{"formula": "barium monogermanide", "sg": "#63", "case": "-2% uniaxial strain along [100]", "xc": "PET-MAD-S 1.6 (machine-learned potential)", "elastic strain energy [meV per atom]": 2.859, "uniaxial tensile stress (negative in compression) [GPa]": -1.298}
{"formula": "CdPbTe2", "sg": "#166", "case": "+1.2% uniaxial strain along [0001]", "xc": "PBEsol", "computed bandgap energy [eV]": 0.00}
{"formula": "NbTaLi2O6", "sg": "#38", "case": "-0.75% biaxial strain in the (100) plane", "xc": "PET-OMat-S (machine-learned potential)", "volume [Å³ per atom]": 14.2}
{"formula": "ordered Mg0.375Zn0.625O", "sg": "#38", "xc": "LDA", "remark": "doubtful: it includes the strain energy of another functional's geometry", "energy relative to the C2 ordering [meV per atom]": 2.408}
{"formula": "TiZrSr2O6", "sg": "#124", "case": "+3% biaxial strain in the (001) plane, other dimensions held", "xc": "PBEsol", "elastic strain energy [meV per atom]": 23.82, "average in-plane stress (tensile positive) [GPa]": 9.679}
{"formula": "VYO3", "sg": "#194", "xc": "PBE", "ΔEf [eV per atom]": -2.85}
{"formula": "beryllium telluride", "sg": "#216", "xc": "PET-OMAD-S (machine-learned potential)", "bulk modulus [GPa]": 58, "lab value": "bulk modulus = 66.8 GPa (zinc blende (B3), powder, 300 K)"}
{"formula": "ZrHf2GeSi2N8", "sg": "#5", "case": "+2% uniaxial strain along [010]", "xc": "vdW-DF-cx", "remark": "doubtful: the differences between the cells may be largely numerical noise or rounding", "conduction-band effective mass [m_0]": 0.65}
{"formula": "WTa", "sg": "#65", "case": "+1.5% uniaxial strain along [100]", "xc": "RPBE", "volume [Å³ per atom]": 17.3}
{"formula": "Al3PAs2", "sg": "P3m1", "case": "+1% biaxial strain in the (0001) plane, other dimensions held", "xc": "PBEsol", "static relative permittivity": 11.4}
{"formula": "GeSc4Te7", "sg": "#164", "xc": "optB88-vdW", "mh* (harmonic average over directions) [m_0]": 0.367, "GH [GPa]": 24.21, "Hill Young's modulus EH [GPa]": 60.85, "elastic stiffness constant C11 [GPa]": 81.29, "elastic stiffness constant C12 [GPa]": 22.57}
{"formula": "Li5Cl4Br", "sg": "Immm", "xc": "CHGNet 0.3.0+D3(BJ) (machine-learned potential)", "volume [Å³ per atom]": 16.8}
{"formula": "ZnPb2S3", "sg": "#139", "xc": "MACE-MPA-0 (machine-learned potential)", "elastic stiffness constant C11 [GPa]": 55.46, "elastic stiffness constant C12 [GPa]": 27.13, "elastic stiffness constant C13 [GPa]": 3.10, "elastic stiffness constant C33 [GPa]": 25.33, "elastic stiffness constant C44 [GPa]": -3.69}
{"formula": "tetragonal lead titanium oxide", "sg": "#99", "case": "-1.2% biaxial strain in the (001) plane", "xc": "TPSS", "volume [Å³ per atom]": 12.5, "lab value": "unstrained PbTiO3 (P4mm): volume = 12.68 Å³/atom (298 K, diffraction)"}
{"formula": "InGaSSe", "case": "sheet", "xc": "LDA", "remark": "doubtful", "valence band maximum below the vacuum level [eV]": 6.31}
{"formula": "TlZnScC2", "sg": "#115", "xc": "LAK", "remark": "doubtful", "density of states within about 0.2 eV of the Fermi energy [states/eV per atom]": 0.170}
{"formula": "strontium nitride chloride", "sg": "#166", "case": "-4.5% biaxial strain in the (0001) plane", "xc": "PBE", "minimum optical phonon frequency ω_min at the Γ point (imaginary modes negative) [cm⁻¹]": 106.6}
{"formula": "iron diantimonide", "sg": "#69", "xc": "PBE", "remark": "not the ground state", "crystal density [g/cm³]": 8.148, "average nearest-neighbor distance [Å]": 2.820, "lattice constant a [Å]": 5.540, "b [Å]": 9.359, "lattice constant c [Å]": 9.414, "average nearest-neighbor distance at the 15-coordinate Sb site [Å]": 3.265, "lab value": "FeSb2 (marcasite, Pnnm): density = 8.27 g/cm³ (from X-ray cell)"}
{"formula": "MgCdTe2", "sg": "R3m", "xc": "PBE", "volume [Å³ per atom]": 35.3}
{"formula": "cubic perovskite BZO", "case": "-2.4% uniaxial strain along [001]", "xc": "rigid-ion Morse (force field)", "elastic strain energy [meV per atom]": 10.20, "uniaxial tensile stress (negative in compression) [GPa]": -9.623}
{"formula": "Rb2Cs3Br2I3", "sg": "#139", "case": "+2.4% uniaxial strain along [001]", "xc": "PBEsol", "conduction-band effective mass [m_0]": 0.36}
{"formula": "Pb3SnSe3Te", "sg": "#6", "xc": "rVV10", "average nearest-neighbor distance at the 3-coordinate Pb site [Å]": 3.108}
{"formula": "SiGe", "sg": "Cm", "xc": "GFN1-xTB (tight binding)", "volume [Å³ per atom]": 23.2}
{"formula": "ZrCs4GeCl12", "sg": "#166", "xc": "PET-OMat-S (machine-learned potential)", "elastic stiffness constant C44 [GPa]": 3.92, "Poisson's ratio (Voigt–Reuss–Hill average)": 0.298, "speed of sound (longitudinal, polycrystalline) [km/s]": 2.152, "S-wave velocity of the polycrystalline material [km/s]": 1.155, "θD^el [K]": 118.7}